Computed values

TM run on ordered Sn0.5Ge0.5Se in C2/m, -1% [0001] uniaxial strain finished: volume = 23.8 Å³ per atom
r²SCAN+D3(BJ)-ATM run on RhIn2 in Pnma finished: volume = 19.4 Å³ per atom
GGA-PBEsol run on Cs2NbI6 in Fm-3m, ε_biax = +1.2% in the (110) plane finished: energy relative to the unstrained cell = 0.860 meV/atom, mean in-plane stress, positive in tension = 0.275 GPa
PET-OMat-S (machine-learned potential) run on AgAlS2 in P-4m2 finished: volume = 21.6 Å³ per atom [lab value: AgAlS2 (P3m1): volume = 18.14 Å³/atom (diffraction)]
SevenNet-l3i5 (machine-learned potential) run on Na2PbF2I4 in I4/mmm finished: formation energy = -1.19 eV per atom
r²SCAN run on Gd3O2F4 in I4/mmm finished: volume = 12.9 Å³ per atom
HSE run on Ag2GeS3 in Cmc2_1, -3.6% [010] uniaxial strain finished: calculated smallest direct gap = 1.868 eV, energy relative to the unstrained cell = 4.554 meV/atom, uniaxial stress, positive in tension = -1.707 GPa [lab value: unstrained Ag2GeS3 (Cmc21): smallest direct gap = 2.13 eV (powder, UV-vis diffuse reflectance)]
mBJ run on KAuPSe3 in C2/m finished: calculated band gap = 1.92 eV [lab value: band gap = 1.93 eV (powder, 295 K, diffuse reflectance absorption edge)]
HISS run on KRb3Li4Te4 in I4mm, ε_biax = -1% in the (001) plane finished: calculated band gap = 3.44 eV
PET-OMat-S (machine-learned potential) run on Mo3RuIrPt in Amm2, -2.4% [001] uniaxial strain finished: energy relative to the unstrained cell = 6.896 meV/atom, uniaxial stress, positive in tension = -6.152 GPa
MACE-MPA-0+D3(BJ) (machine-learned potential) run on Sr3TiSnO7 in I4mm finished: formation energy = -2.95 eV per atom
r²SCANh run on HgMg7S6Se2 in P3m1 finished: calculated smallest direct gap = 2.380 eV
GGA-PBEsol run on PdNb2O6 in C2/m finished: volume = 12.4 Å³ per atom
GGA-PBEsol run on Ni3PdSn3 in Cm finished: lattice constant a = 11.88 Å, lattice constant b = 4.058 Å, lattice constant c = 5.039 Å, density = 9.302 g/cm³, mean distance to the nearest neighbour = 2.510 Å, β of the conventional cell = 110.2 °
LDA run on NbSbTe in P4/nmm finished: formation energy = -0.02 eV per atom
LDA run on AgCdF3 in Pm-3m finished: formation energy = -1.70 eV per atom
r²SCAN run on ScIr2Cd in Fm-3m finished: elastic constant C44 = 104.3 GPa, Poisson's ratio (Hill average) = 0.335, longitudinal speed of sound in a polycrystal = 4.483 km/s, transverse speed of sound in a polycrystal = 2.232 km/s, elastic Debye temperature = 292.1 K
r²SCAN run on MgAgScSe3 in Cm, keeping the MgAgGaSe3 lattice (remark: doubtful) finished: hole mass (harmonic mean over directions) = 1.169 m_e
HSE06+D3 run on C4H8N2O2Se in P-1 (remark: doubtful: the cell may not be fully relaxed) finished: mean electron effective mass = 3.09 electron masses
GGA-PBEsol run on K2PdF3I in Amm2 finished: formation energy = -1.87 eV per atom
HSE run on Pb3Si3N8 in P-6, ε_biax = +0.8% in the (0001) plane finished: strain normal to the (0001) plane = -0.188 %
OFR2 run on rock-salt HgSe in Fm-3m, started as rocksalt finished: density of states within about 0.2 eV of the Fermi level = 0.527 states/eV per atom, mean Fermi velocity = 6.191 10⁵ m/s
GGA-PBEsol run on Sr3N2 in C2/m, -1.5% [100] uniaxial strain finished: hole mass (harmonic mean over directions) = 1.413 m_e, energy relative to the unstrained cell = 0.517 meV/atom, uniaxial stress, positive in tension = -0.517 GPa
GGA-PBEsol run on ordered Rb0.5Na0.5O3 in C2/m finished: density of states within about 0.2 eV of the Fermi level = 1.488 states/eV per atom
LDA run on TiFe2In in P4/mmm finished: net magnetic moment = 0.68 μB per atom
HSE run on Ni3InSn3 in Cm, keeping the Ni3PdSn3 lattice finished: calculated band gap = 0.00 eV
MS0 run on TiVO4 in I-4m2 finished: formation energy = -2.92 eV per atom
r²SCAN run on HfZr3Ti3In in P3m1 finished: formation energy = -0.04 eV per atom
GGA-PBEsol run on U2Ta in I4/mmm finished: density of states within about 0.2 eV of the Fermi level = 2.208 states/eV per atom, mean Fermi velocity = 2.143 10⁵ m/s
GGA-PBEsol run on CaZnO2 in Pmmn, +2.4% (001) biaxial strain, out-of-plane dimension fixed finished: mean distance to the nearest neighbour = 2.195 Å, shortest distance from Zn to its first shell of neighbours = 2.124 Å, longest distance from Zn to its first shell of neighbours = 2.387 Å
LDA run on FeGa in Pm-3m finished: net magnetic moment = 0.32 μB per atom
rev-vdW-DF2 run on TaPtSe3Te in Cm, ε_biax = +1% in the (100) plane finished: density of states within about 0.2 eV of the Fermi level = 0.571 states/eV per atom, energy relative to the unstrained cell = 1.724 meV/atom, mean in-plane stress, positive in tension = 1.159 GPa